Simulation summary

* cubic diamond (carbon): rSCAN calculated min. direct gap 5.867 eV [experiment: smallest direct gap = 7.3 eV (ultraviolet reflectance with Kramers-Kronig analysis)]
* GaAl4As5 [I-4], (100) surface, 13.5 Å film: PBEsol calculated min. direct gap 0.601 eV
* GaAlAsSb (11-20) surface [P3m1], film thickness 6.3 Å: PBE calculated min. direct gap 0.870 eV
* Mo3WS4Se4 [R3m]: HSE06 calculated min. direct gap 2.017 eV
* Hf2TiS3Se3 [Cm]: HSE06 calculated min. direct gap 1.064 eV
* 4H-silicon carbide (10-10) surface, 5.3-Å-thick slab passivated with hydrogen: PBE0@PBE calculated min. direct gap 4.896 eV [experiment: bulk SiC (cubic, F-43m): smallest direct gap = 6.0 eV (300 K)]
* Ga2SeS [R3m], sheet, 2 layers: HSE06@PBE calculated min. direct gap 2.495 eV
* InGa2AlP4 (010) surface [Cm], film thickness 9.8 Å: PBEsol calculated min. direct gap 1.681 eV